Compound  Symmetry  Case  Theory  Result  measured
TlPbI3 (thallium lead triiodide)  I4/mcm  -  HSE06 hybrid DFT  ρ 5.627 g/cm³; mean NN distance 3.296 Å; cell parameter a 8.607 Å; length of lattice vector c 12.62 Å; average nearest-neighbor distance at the 8-coordinate Tl site 4.027 Å  TlPbI3 (Cmcm): density = 6.6 g/cm³ (measured density)
CdBe3Te4  Pmm2  -  r2SCAN meta-GGA  ρ 5.308 g/cm³; mean NN distance 2.503 Å; cell parameter a 4.119 Å; b lattice parameter 8.353 Å; length of lattice vector c 5.909 Å; average nearest-neighbor distance at the 4-coordinate Be site 2.480 Å  -
Sr2Si2As3P  C2  -  r2SCAN meta-GGA  ρ 4.069 g/cm³; mean NN distance 2.493 Å; cell parameter a 10.55 Å; b lattice parameter 7.046 Å; length of lattice vector c 7.018 Å; lattice angle β of the conventional cell 130.3 °  -
Sc5BN6  P2/m  -  r2SCAN meta-GGA  ρ 4.146 g/cm³; mean NN distance 2.100 Å; cell parameter a 5.538 Å; b lattice parameter 3.023 Å; length of lattice vector c 7.663 Å; lattice angle β of the conventional cell 93.55 °  -
Si2GeC  Cm  -  r2SCAN meta-GGA  ρ 3.677 g/cm³; mean NN distance 2.028 Å; cell parameter a 12.07 Å; b lattice parameter 3.512 Å; length of lattice vector c 6.044 Å; lattice angle β of the conventional cell 96.92 °  -
AlTlP2  I-42d  -  r2SCAN meta-GGA  ρ 5.154 g/cm³; mean NN distance 2.431 Å; cell parameter a 5.751 Å; length of lattice vector c 11.43 Å; average nearest-neighbor distance at the 4-coordinate P site 2.491 Å  -
Rb2Li2SeTe  P4mm  -  r2SCAN meta-GGA  ρ 3.667 g/cm³; mean NN distance 3.015 Å; cell parameter a 4.781 Å; length of lattice vector c 7.751 Å; average first-shell bond length around the Rb site 3.711 Å  -
Na2TeCl4I2  I4/m  -  r2SCAN meta-GGA  ρ 3.107 g/cm³; mean NN distance 2.715 Å; cell parameter a 8.054 Å; length of lattice vector c 9.380 Å; average nearest-neighbor distance at the 12-coordinate Na site 3.864 Å  -
CaAl2As2  R-3m  -  r2SCAN meta-GGA  ρ 3.478 g/cm³; mean NN distance 2.615 Å; cell parameter a 3.977 Å; length of lattice vector c 25.50 Å; average nearest-neighbor distance at the 4-coordinate Al site 2.530 Å  -
Cs2AgIrCl6  P-3m1  -  r2SCAN meta-GGA  ρ 4.324 g/cm³; mean NN distance 2.660 Å; cell parameter a 7.220 Å; length of lattice vector c 6.624 Å; average nearest-neighbor distance at the 6-coordinate Ag site 2.743 Å  -
HfTi2InC  P4/mmm  -  r2SCAN meta-GGA  ρ 8.214 g/cm³; mean NN distance 2.327 Å; cell parameter a 4.258 Å; length of lattice vector c 4.471 Å; average nearest-neighbor distance at the 2-coordinate Hf site 2.236 Å  -
K2Li2SeS  Imma  -  DFT (PBEsol)  ρ 2.504 g/cm³; mean NN distance 2.764 Å; cell parameter a 6.174 Å; b lattice parameter 6.189 Å; length of lattice vector c 14.10 Å; mean Se–neighbor distance (4 nearest neighbors) 2.623 Å  -
Rb2K2Sr3CaAs4  Fmm2  -  r2SCAN meta-GGA  ρ 3.107 g/cm³; mean NN distance 3.142 Å; cell parameter a 10.78 Å; b lattice parameter 10.78 Å; length of lattice vector c 15.67 Å; average first-shell bond length around the As site 3.242 Å  -
TiHf2Ge6  C222  -  r2SCAN meta-GGA  ρ 9.110 g/cm³; mean NN distance 2.707 Å; cell parameter a 5.036 Å; b lattice parameter 8.772 Å; length of lattice vector c 6.937 Å; mean Hf–neighbor distance (10 nearest neighbors) 2.854 Å  -
HfNb  Fd-3m  -  r2SCAN meta-GGA  ρ 11.35 g/cm³; mean NN distance 2.955 Å; cell parameter a 6.824 Å; average nearest-neighbor distance at the 8-coordinate Hf site 2.955 Å  -
Si3C  P31m  -  r2SCAN meta-GGA  ρ 2.712 g/cm³; mean NN distance 1.918 Å; cell parameter a 5.957 Å; length of lattice vector c 5.755 Å; mean Si–neighbor distance (4 nearest neighbors) 2.203 Å; mean C–neighbor distance (4 nearest neighbors) 1.932 Å  -
Al7P5Sb2  R3m  -  r2SCAN meta-GGA  ρ 3.047 g/cm³; mean NN distance 2.408 Å; cell parameter a 4.007 Å; length of lattice vector c 69.06 Å; average nearest-neighbor distance at the 4-coordinate Al site 2.462 Å  -
TaNbN2  Pmm2  -  r2SCAN meta-GGA  ρ 11.58 g/cm³; mean NN distance 2.217 Å; cell parameter a 2.902 Å; b lattice parameter 2.903 Å; length of lattice vector c 10.28 Å; average nearest-neighbor distance at the 6-coordinate N site 2.231 Å  -
MgCdZn2Te2S2  P2  -  r2SCAN meta-GGA  ρ 4.643 g/cm³; mean NN distance 2.490 Å; cell parameter a 5.937 Å; b lattice parameter 5.872 Å; length of lattice vector c 6.020 Å; lattice angle β of the conventional cell 90.09 °  -
Rb2MgO2  Ibam  -  r2SCAN meta-GGA  ρ 3.982 g/cm³; mean NN distance 2.320 Å; cell parameter a 6.291 Å; b lattice parameter 10.97 Å; length of lattice vector c 5.494 Å; average nearest-neighbor distance at the 4-coordinate Mg site 2.004 Å  -
Ca4Mg2Te5S  C2/m  -  r2SCAN meta-GGA  ρ 4.188 g/cm³; mean NN distance 2.932 Å; cell parameter a 7.594 Å; b lattice parameter 12.96 Å; length of lattice vector c 7.582 Å; lattice angle β of the conventional cell 110.9 °  -
BaGaGeF  P4/nmm  -  r2SCAN meta-GGA  ρ 5.597 g/cm³; mean NN distance 2.634 Å; cell parameter a 4.256 Å; length of lattice vector c 9.783 Å; average nearest-neighbor distance at the 4-coordinate Ga site 2.634 Å  -
Sr2BaAl  P4mm  -  DFT (PBEsol)  ρ 3.338 g/cm³; mean NN distance 3.571 Å; cell parameter a 4.058 Å; length of lattice vector c 10.26 Å; average nearest-neighbor distance at the 13-coordinate Ba site 3.978 Å  -
Cu2SnGeP4  I-4  -  r2SCAN meta-GGA  ρ 4.641 g/cm³; mean NN distance 2.301 Å; cell parameter a 5.414 Å; length of lattice vector c 10.80 Å; average nearest-neighbor distance at the 4-coordinate Cu site 2.259 Å  -
NbVN2  Pmc21  -  r2SCAN meta-GGA  ρ 7.340 g/cm³; mean NN distance 2.129 Å; cell parameter a 2.766 Å; b lattice parameter 5.695 Å; length of lattice vector c 4.936 Å; average nearest-neighbor distance at the 6-coordinate V site 2.118 Å  -
B1 tantalum(IV) carbide  -  ε_biax = -1% in the (110) plane  r2SCAN meta-GGA  ρ 14.61 g/cm³; mean NN distance 2.209 Å; minimum distance from Ta to its nearest neighbors 2.209 Å; d_max from Ta to its first coordination shell 2.228 Å; ε_⊥ (normal to the (110) plane) 0.706 %  unstrained TaC (fcc, Fm-3m): density = 14.48 g/cm³
IrRu2  Immm  -  r2SCAN meta-GGA  ρ 15.88 g/cm³; mean NN distance 2.676 Å; cell parameter a 2.689 Å; b lattice parameter 3.801 Å; length of lattice vector c 8.072 Å; average nearest-neighbor distance at the 12-coordinate Ru site 2.688 Å  -
SnGe3Se4  Cm  -  r²SCAN+rVV10  ρ 4.683 g/cm³; mean NN distance 2.562 Å; cell parameter a 15.61 Å; b lattice parameter 3.701 Å; length of lattice vector c 11.12 Å; lattice angle β of the conventional cell 133.9 °  -
CsMg2Hg2As3  Pmmm  -  r2SCAN meta-GGA  ρ 6.114 g/cm³; mean NN distance 2.836 Å; cell parameter a 4.464 Å; b lattice parameter 4.487 Å; length of lattice vector c 10.95 Å; average nearest-neighbor distance at the 8-coordinate Hg site 2.966 Å  -
Ca2Zn3  P-3m1  -  r2SCAN meta-GGA  ρ 3.545 g/cm³; mean NN distance 2.752 Å; cell parameter a 4.249 Å; length of lattice vector c 8.277 Å; average nearest-neighbor distance at the 7-coordinate Ca site 3.268 Å  -
SrCo2As2  I4/mmm  -  r2SCAN meta-GGA  ρ 6.525 g/cm³; mean NN distance 2.502 Å; cell parameter a 3.986 Å; length of lattice vector c 11.38 Å; average nearest-neighbor distance at the 4-coordinate As site 2.307 Å  a = 3.955 Å (single crystal, single-crystal XRD)
CaWO4  I41/a  -  r2SCAN meta-GGA  ρ 6.089 g/cm³; mean NN distance 1.906 Å; cell parameter a 5.258 Å; length of lattice vector c 11.36 Å; mean Ca–neighbor distance (8 nearest neighbors) 2.457 Å  density = 6.06 g/cm³ (phosphor), a = 5.25, c = 11.4 Å (scheelite)